DFT results

compound	symmetry	case	method	volume per atom [Å³ per atom]	expt.
tetragonal La2NiIn5Ga5	I-4m2	-	PBE	24	-
orthorhombic ZrPtSi2	Pmn2_1	+2.4% (010) biaxial strain	PBE	16	-
hexagonal CuIn2GeO6	P-6m2	-	LDA	11	-
trigonal CdSnSb2	P3m1	uniaxially strained by +3% along [0001]	vdW-DF-C09	36	-
monoclinic Rb2GeSe3	C2/m	+3% (001) biaxial strain	PBEsol	35	unstrained Rb2GeSe3 (C2/m): volume 33.99 Å³/atom (diffraction)
tetragonal Nb2SiN	P4/mmm	-	PET-OMat-S (machine-learned potential)	14	-
tetragonal LaFeO2S	P4/mmm	-	PBE	15	-
orthorhombic Hf3ZrO8	Amm2	-0.8% (100) biaxial strain	PET-OMAD-S+D3(BJ) (machine-learned potential)	11	-